Calculated properties

When PbSiO3 (lead metasilicate) (Pm-3m, #221) is calculated with DFT (LDA), the hole mass (harmonic mean over directions) is 0.439 m_e.
When C6H15N3O7 (P2_1, #4) is calculated with LAK, the calculated smallest direct gap is 4.331 eV.
When Ta3Si5C8 (P3m1, #156) is calculated with DFT (LDA), the density of states within about 0.4 eV of the Fermi level is 0.321 states/eV per atom.
We ran mTASK on elpasolite cesium sodium scandium chloride (remark: doubtful) and found that its mean electron mass is 4.10 m_e.
We ran DFT-r2SCAN on Ba2GaNbO6 (P4/mmm) (-1.6% uniaxial strain along [100]) (remark: doubtful) and found that its mean electron mass is 0.45 m_e.
When ZnHfO3 (Pnma, #62) is calculated with SevenNet-l3i5+D3(BJ) (machine-learned potential), the volume is 11 Å³/atom.
When C6H18N8O6S2 (P-1, #2) (biaxial ε_∥ = -1.2%, (001) plane) is calculated with HSE06+D3, the calculated band gap is 4.3 eV.
We ran HISS on LaMnSbO6 (P312, #149) (biaxial ε_∥ = +1%, (0001) plane) and found that its largest spin moment on one atom is 2.821 μB.
We ran DFT-PBEsol on ScCrC2 (P4/nmm) and found that its bulk modulus is 209 GPa.
We ran WC on Sc2FeCo3 (R-3m, #166) (biaxial ε_∥ = +0.8%, (0001) plane) and found that its net moment is 0.6 μB/atom.
When Heusler FeCo2Ga (pressurized to 6 GPa) is calculated with DFT-HSE06, the density of states within about 0.2 eV of the Fermi level is 0.495 states/eV per atom, the spin polarisation near the Fermi level is -48.63 % and the largest spin moment on one atom is 3.058 μB.
When chalcopyrite CuGaS2 (I-42d) (-0.75% uniaxial strain along [100]) is calculated with DFT-r2SCAN, the mean electron mass is 0.17 m_e. As measured, unstrained CuGaS2 (I-42d) has an electron mass of 0.13 m_e (phase-shift-difference).
When C3H6N8O (P2_1/c, #14) is calculated with r²SCAN+D3(BJ), the lattice constant a is 8.402 Å, the lattice constant b is 7.133 Å, the lattice constant c is 12.33 Å, the density is 1.681 g/cm³, the mean distance to the nearest neighbour is 1.192 Å and the β of the conventional cell is 114.5 °. As measured, C3H6N8O (P21/c) has a = 8.538 Å (single crystal, 115.75 K, single-crystal X-ray diffraction, on the paper's own axes).
We ran DFT-HSE06 on Mn3FeCo4 (P4/mmm) and found that its calculated band gap is 0.0 eV.
When LaZnAl2Ge (I4mm) is calculated with PET-OMAD-S (machine-learned potential), the energy of formation is -0.4 eV/atom.
When GaAl2S3 (C2/m, #12) is calculated with r²SCAN-L, the hole mass (harmonic mean over directions) is 1.664 m_e.
We ran DFT-r2SCAN on L12 PtCo3 (biaxial ε_∥ = -2.4%, (110) plane) and found that its density of states within about 0.2 eV of the Fermi level is 0.818 states/eV per atom, its mean Fermi velocity is 3.680 10⁵ m/s, its spin polarisation near the Fermi level is -68.42 % and its largest spin moment on one atom is 2.028 μB.
We ran DFT-PBEsol on RhCo6Pt (P-6m2, #187) and found that its density of states within about 0.2 eV of the Fermi level is 0.841 states/eV per atom, its spin polarisation near the Fermi level is -33.93 %, its shear modulus (Hill average) is 107.2 GPa, its Young's modulus (Hill average) is 280.7 GPa, its elastic constant C11 is 379.5 GPa and its elastic constant C12 is 196.5 GPa.
We ran DFT-r2SCAN on K2TaCl6 (potassium hexachlorotantalate(IV)) (Fm-3m, #225) (biaxial ε_∥ = -1%, (110) plane) and found that its density is 3.301 g/cm³, its mean distance to the nearest neighbour is 2.634 Å, its shortest distance from K to its first shell of neighbours is 3.455 Å, its longest distance from K to its first shell of neighbours is 3.516 Å and its strain normal to the (110) plane is 0.749 %. Experiment gives unstrained K2TaCl6 (phase not stated) a density of 3.017 g/cm³.
We ran MACE-MPA-0 (machine-learned potential) on Sc2Cu9Ga (P4/mmm, #123) (remark: without LO-TO splitting) and found that its top optical phonon is 234 cm-1.
We ran WC on CaSn2S3 (P-3m1, #164) and found that its lowest optical phonon at the zone centre (negative if imaginary) is 66.37 cm⁻¹.
When Gd2MoO6 (I-42m, #121) (pressurized to 8 GPa) is calculated with DFT-PBEsol, the largest spin moment on one atom is 6.777 μB.
We ran DFT-PBEsol on Sr2HfTiO6 (P4mm, #99) and found that its energy of formation is -3.4 eV/atom.
When GdNbO4 (gadolinium niobate) (C2/c, #15) is calculated with PBEsol+U, the largest spin moment on one atom is 6.847 μB.
We ran rMS-RPBEl on HfGe2 (Cmcm) and found that its density of states within about 0.2 eV of the Fermi level is 0.288 states/eV per atom.
When MoIrCo5Al (Amm2, #38) (biaxial ε_∥ = -1.5%, (100) plane) is calculated with DFT-r2SCAN, the calculated band gap is 0.0 eV.
When Cu2Ge (Pnma) is calculated with DFT (LDA), the volume is 13 Å³/atom.
When Be3HgZn3Se7 (R3m, #160) (with the lattice vectors of Be3HgZn3S7) is calculated with DFT-r2SCAN, the mean electron mass is 0.42 m_e.
When Ca3Bi3As2PS3 (Cm) is calculated with TM (remark: doubtful: it includes the strain energy of another functional's geometry), the energy of formation is -1.0 eV/atom.
When zincblende magnesium telluride ([111] axis strained uniaxially by -1.5%) is calculated with HSE06+BSE, the reflectance at 589 nm is 21.84 % and the refractive index at 589 nm is 2.755.
We ran DFT-PBEsol on HfGeO4 (hafnium germanate) (Pmmn, #59) and found that its hole mass (harmonic mean over directions) is 1.570 m_e.
When Ge3Cl4Br2 (P-3m1, #164) is calculated with DFT-HSE06, the calculated band gap is 3.3 eV.